DFT results

monoclinic SrNi4O8 (space group C2/m, no. 12) by r2SCAN+U → V/N 12 A^3/atom
γ''-NbNi3 by DFT (r2SCAN) → V/N 12 A^3/atom; vs experimental value: volume 12.14 Å³/atom (diffraction)
tetragonal Ta4Ir5 (space group I4/mmm, no. 139) by DFT (r2SCAN) → V/N 16 A^3/atom
hexagonal Zr6CoGa2 (space group P-62m, no. 189) by DFT (r2SCAN) → V/N 20 A^3/atom
orthorhombic Cd2ZnSe3 (space group Imm2, no. 44) by HSEsol → V/N 26 A^3/atom
tetragonal AgCdAlTe3 (space group I-42d, no. 122) by r2SCAN+rVV10 → V/N 32 A^3/atom
orthorhombic Ho4Sb3Te (space group Pmmm, no. 47) by r2SCAN+rVV10 → V/N 29 A^3/atom
cubic YbPd3 (space group Pm-3m, no. 221) by DFT (r2SCAN) → V/N 17 A^3/atom; vs experimental value: volume 16.41 Å³/atom (diffraction)